First-principles data

InAl3P4(110) surface [Pmn21, #31]; r2SCAN meta-GGA; surface energy 0.9 J/m2
Ba3PtZrS6 [Cc, #9]; r2SCAN meta-GGA; bulk modulus 45 GPa
Bi2CdO4 [C2/m, #12]; r²SCAN+rVV10; density 8.36 g/cm³; energy above competing phases 85 meV/atom; cohesive energy 3.80 eV/atom
HfGeSe [P4/nmm, #129]; r²SCAN+rVV10; volume 19 Å³/atom; vs lab value: volume 18.61 Å³/atom (diffraction)
ZrFeP [Pnma, #62]; r2SCAN meta-GGA; calculated band gap 0.0 eV
In3AlO6(01-15) surface [R3, #146]; r2SCAN meta-GGA (remark: may be polar); surface energy 1.6 J/m2
LaInN2 [R-3m]; r2SCAN meta-GGA; net magnetic moment 0.0 μB/atom
Na2Sr3NdCuZn4Si5 [R3m, #160]; r²SCAN+rVV10; bulk modulus 47 GPa
La6RuI10 [P-1, #2]; r²SCAN+rVV10; calculated band gap 0.2 eV
BaTi30Mo6N39 [Cm]; r2SCAN meta-GGA; volume 10 Å³/atom
InAlSbAs [R3m, #160]; r²SCAN+rVV10; volume 29 Å³/atom
Hf12Re5Os4Au5 [C2/m]; r2SCAN meta-GGA; volume 18 Å³/atom